{"formula": "RhPb", "sg": "P6/mmm", "xc": "DFT-PBE", "formation energy [eV/atom]": -0.07, "measured": "formation enthalpy = -33 kJ/mol (high-temperature direct synthesis calorimetry)"}
{"formula": "chromium disilicide (CrSi2)", "sg": "I4/mmm", "case": "(001) slab, non-spin-polarized", "xc": "DFT-PBE", "surface energy [J/m2]": 2.43}